Calculated properties

PBE0 gives a neutral Li interstitial in NaFeO2 (space group P41212) (32-atom cell) (remark: doubtful) a theoretical maximum gap around the Fermi energy of 1.839 eV.

In the lab, undoped SbSI (paraelectric, Pnma) shows an optical gap of 1.95 eV (300 K, optical absorption edge). HSE06@PBE gives Te_I in paraelectric antimony sulfoiodide (1 in every 8 substituted) a theoretical maximum gap around the Fermi energy of 1.161 eV, a theoretical electronic gap between occupied and empty levels of 0.485 eV, a net spin magnetisation per cell of 1 μ_B and a maximum local spin moment of 0.295 μ_B.

Experimentally, undoped BiNa3O4 (monoclinic, P2/c) has a band gap of 2.61 eV (powder). HSE06@PBE predicts that N_O (6-fold site) in BiNa3O4 (space group #65) (25% N-doped, at a (001) biaxial strain of -0.8% (ordered structure's axes)) has a theoretical maximum gap around the Fermi energy of 1.538 eV, a theoretical electronic gap between occupied and empty levels of 1.329 eV, a net spin magnetisation per cell of 1 μ_B and a maximum local spin moment of 0.276 μ_B.

Experiment gives undoped AuBr3Cs (distorted perovskite, I4/mmm) an optical gap of 1.6 eV (optical reflectivity). revPBE+D3(BJ) predicts that neutral Va_Au (2-fold site) in mixed-valence perovskite AuBr3Cs (30-atom simulation cell) has a theoretical maximum gap around the Fermi energy of 1.231 eV and a theoretical electronic gap between occupied and empty levels of 0.000 eV.

HSEsol gives Sb_Ge (site 1 of 3) in ordered Ge1.5Si1.5N4 (space group #9) (1 in every 6 substituted) a theoretical maximum gap around the Fermi energy of 1.544 eV, a theoretical electronic gap between occupied and empty levels of 0.992 eV, a net spin magnetisation per cell of 1 μ_B and a maximum local spin moment of 0.147 μ_B.

mBJ predicts that Ba_Y in tetragonal yttrium oxychloride (space group #129) (1 in every 8 substituted) has a theoretical maximum gap around the Fermi energy of 5.773 eV and a theoretical electronic gap between occupied and empty levels of 0.000 eV.

DFT (PBEsol) gives Pb substituting for In (next to 1 In and 3 Se) in a sheet of In3GaSe3S (16.7% Pb) a theoretical maximum gap around the Fermi energy of 0.583 eV and a theoretical electronic gap between occupied and empty levels of 0.000 eV.

As measured, undoped CdTe (F-43m) has a band gap of 1.5 eV (bulk). DFT (PBE) predicts that Se_Te in cubic cadmium telluride (1 in every 16 substituted) has a theoretical maximum gap around the Fermi energy of 0.585 eV and a theoretical electronic gap between occupied and empty levels of 0.585 eV.